Simulation summary

ReWS₂Se₂, 2D form | DFT-LDA (remark: doubtful) | workfunction: 4.43 eV
HgNa₂GeO₄ in Pmm2, under an applied pressure of 3 GPa | GGA-PBEsol | lattice parameter along the a axis: 2.946 Å | cell parameter along the b axis: 4.266 Å | lattice parameter c: 7.397 Å | density: 6.846 g/cm3 | mean nearest-neighbour distance: 2.081 Å | minimum first-shell coordination distance d_min of Na: 2.147 Å
Ti₃C₂ MXene in P6₃/mmc, under an applied pressure of 4 GPa | GGA-PBEsol (remark: doubtful) | D(E) averaged from about 0.2 eV below to about 0.2 eV above EF: 0.277 states/eV per atom
IrOsTe₄ in P2/m | rVV10 | average nearest-neighbor distance at the 3-coordinate Te site: 2.710 Å
4H-ZnS, (0001) plane strained biaxially by +3.6%, remaining dimensions unchanged | SevenNet-0 (machine-learned potential) | total energy per atom referenced to zero strain: 25.63 meV per atom | mean in-plane stress (negative in compression): 5.200 GPa
Si2CN4 in Aea2, +3.6% biaxial strain in the (001) plane, other dimensions held | GGA-PBE | total energy per atom referenced to zero strain: 46.59 meV per atom | mean in-plane stress (negative in compression): 14.54 GPa
Co₄B₃ in C2/c, under an applied pressure of 2.5 GPa | GGA-PBEsol | spin polarization near the Fermi level: -18.16 % | largest local spin magnetic moment μ_spin: 0.231 μB
PtBaP in P2₁3 | PET-OMat-S (machine-learned potential) | heat of formation: -1.09 eV/atom
W3HfS4Se4 in P-6m2 | DFT-LDA | D(E) averaged from about 0.4 eV below to about 0.4 eV above EF: 0.183 states/eV per atom
NiIrSi₂ in Pm | MACE-MPA-0 (machine-learned potential) | GH: 79.37 GPa | Hill-averaged Young's modulus: 207.3 GPa | Hill-averaged Poisson ratio: 0.306 | aggregate compressional wave velocity VP: 5.461 km/s | shear sound speed (polycrystalline): 2.889 km/s | Debye temperature from elastic wave velocities: 404.7 K
Ge₃C in P3m1, under an applied pressure of 8 GPa | DFT-LDA | lattice parameter along the a axis: 3.476 Å | lattice parameter c: 11.80 Å | density: 6.181 g/cm3 | mean nearest-neighbour distance: 2.086 Å | minimum first-shell coordination distance d_min of C: 1.945 Å | distance from carbon to the furthest atom in its first coordination sphere: 2.082 Å
marcasite FeS₂, (001) biaxial strain, ε = -1% | DFT-LDA | cell volume per atom: 12.6 Å³ per atom [expt.: unstrained FeS2 (Pnnm): volume 13.61 Å³/atom (diffraction)]
VTa₃O₁₀ in Pm, (001) biaxial strain, ε = +3% | r²SCAN | distance from oxygen to the furthest atom in its first coordination sphere: 2.195 Å | ε⊥ (normal to the (001) plane): -2.358 %
SnSi7 in P-43m, +1.5% uniaxial strain along [110] | GGA-PBEsol (remark: without LO-TO splitting) | maximum zone-center phonon frequency (no LO-TO splitting): 471 cm-1
CuSc in Pm3̄m, cell parameters taken from ScAg | GGA-PBEsol | D(E) averaged from about 0.2 eV below to about 0.2 eV above EF: 0.779 states/eV per atom | ⟨vF⟩: 4.481 10⁵ m/s | GH: 29.66 GPa | Hill-averaged Young's modulus: 73.52 GPa | second-order elastic constant C11: 82.46 GPa | second-order elastic constant C12: 29.31 GPa
NaO in P-62m | GW (G0W0 from PBEsol) | calculated band gap: 4.96 eV
TiHfSi₂ in Pmc2₁ | GGA-PBEsol | cell volume per atom: 15.8 Å³ per atom
Hf₃Ca₃Si₂C₂ in P4̄m2 | PET-MAD-S 1.6 (machine-learned potential) | GH: 68.36 GPa | Hill-averaged Young's modulus: 166.1 GPa | second-order elastic constant C11: 205.8 GPa | second-order elastic constant C12: 44.52 GPa | second-order elastic constant C13: 40.53 GPa | second-order elastic constant C33: 211.6 GPa
Ni3Au in R-3m, +1.5% shear strain between [1-100] and [11-20] | EAM (force field) | total energy per atom referenced to zero strain: 0.397 meV per atom | shear stress: 0.667 GPa
HfLi₈O₆ in R3̄, (0001) biaxial strain, ε = +1.6% | GGA-PBEsol | total energy per atom referenced to zero strain: 2.656 meV per atom | mean in-plane stress (negative in compression): 3.143 GPa
Mo₃NbN₄ in C2/m, (010) biaxial strain, ε = +0.5% | GGA-PBE | D(E) averaged from about 0.4 eV below to about 0.4 eV above EF: 0.452 states/eV per atom | total energy per atom referenced to zero strain: 1.083 meV per atom | mean in-plane stress (negative in compression): 3.413 GPa
SnZrHfO₆ in P3m1 | GGA-PBEsol | heat of formation: -2.89 eV/atom
Al₃GaAs₄ in Pm, +2.25% shear deformation between [001] and [100] | GGA-PBE | mean nearest-neighbour distance: 2.477 Å | minimum first-shell coordination distance d_min of As: 2.473 Å | distance from arsenic to the furthest atom in its first coordination sphere: 2.498 Å
HfSe2, sheet, +0.8% uniaxial strain in its plane, at right angles to a shortest lattice vector | DFT-LDA | electron affinity (EA): 5.24 eV